{"formula": "monoclinic Cd6 S2 Se3 Te1", "sg": "Cm, no. 8", "case": "+1.6% biaxial strain in the (001) plane", "xc": "PBE0-1/3", "calculated E_g (direct) [eV]": 2.474}
{"formula": "trigonal Ag1 Al4 Co3", "sg": "P3m1, no. 156", "xc": "v2-sregTM", "net spin moment [μB per atom]": 0.55}
{"formula": "rhombohedral Al2 In3 N4 Sb1", "sg": "R3m, no. 160", "case": "at 4.5 GPa", "xc": "r2SCAN", "volumetric change [%]": -3.740}
{"formula": "trigonal Hf2 S2 Se8 Sn3", "sg": "P3m1, no. 156", "xc": "r2SCAN+D3(BJ)", "atomic volume [Å³/atom]": 25.2}
{"formula": "scheelite-type yttrium orthovanadate", "case": "at 6 GPa", "xc": "HSE06", "calculated E_g (direct) [eV]": 4.516, "measured": "YVO4 (zircon, I41/amd) at ambient pressure: band gap 3.8 eV (single crystal, optical absorption and reflectance)"}
{"formula": "orthorhombic Mo13 Nb3", "sg": "Amm2, no. 38", "case": "at 5 GPa", "xc": "PBEsol", "atomic volume [Å³/atom]": 15.4}
{"formula": "rhombohedral Hf1 S6 V1 Zr1", "sg": "R3, no. 146", "case": "on the lattice of HfZrVSe6", "xc": "rev-vdW-DF2", "net spin moment [μB per atom]": 0.11}
{"formula": "hexagonal phosphorus trifluoride (PF3)", "sg": "P63, no. 173", "case": "at 1 GPa", "xc": "HSE06+D3(BJ)", "calculated bandgap energy [eV]": 7.43}
{"formula": "monoclinic Sb1 Sc1 Se3", "sg": "P21/m, no. 11", "case": "+0.8% biaxial strain in the (001) plane", "xc": "LAK", "hole effective mass m_h* harmonically averaged over directions [mₑ]": 0.607}
{"formula": "KVN2", "sg": "Fd-3m", "xc": "SG4", "remark": "doubtful", "average high-frequency dielectric constant": 18.04, "zero-frequency electronic refractive index (directional average)": 4.247}
{"formula": "trigonal Au2 Bi1 In2", "sg": "P3m1, no. 156", "xc": "PBEsol", "formation energy [eV per atom]": -0.02}
{"formula": "tetragonal As3 Ga2 In4 P3", "sg": "P-4m2, no. 115", "xc": "SG4", "calculated bandgap energy [eV]": 0.30}
{"formula": "triclinic C2 Cu1 F6 O6 S2", "sg": "P-1, no. 2", "case": "-1.5% uniaxial strain along [010]", "xc": "HLE16", "largest local magnetic moment (spin contribution) [μ_B]": 0.565}
{"formula": "Tl3BiTe4", "sg": "I4/mmm", "xc": "PET-MAD-S 1.6 (machine-learned potential)", "lowest optical-branch frequency at the BZ center (negative for an imaginary mode) [cm⁻¹]": -39.96}
{"formula": "trigonal Ag2 Co2 In3 Sb3", "sg": "P3m1, no. 156", "case": "-3.6% uniaxial strain along [1-100]", "xc": "PBEsol", "atomic volume [Å³/atom]": 20.5}
{"formula": "triclinic C2 Cl1 N1 O1", "sg": "P-1, no. 2", "xc": "MGGAC", "conduction-band effective mass [mₑ]": 3.05}